Task: estimate the PET-OMAD-S (machine-learned potential) result for Ca2MgNSb (P4/mmm).
Answer: lowest optical phonon at the zone centre (negative if imaginary) 67.10 cm⁻¹

Task: estimate the r2SCAN0 result for InGaN2 (I-42d).
Answer: computed smallest direct gap 2.380 eV
In the lab, In0.5Ga0.5N (alloy, wurtzite, P63mc) shows a band gap of 1.75 eV (film, 295 K, optical absorption).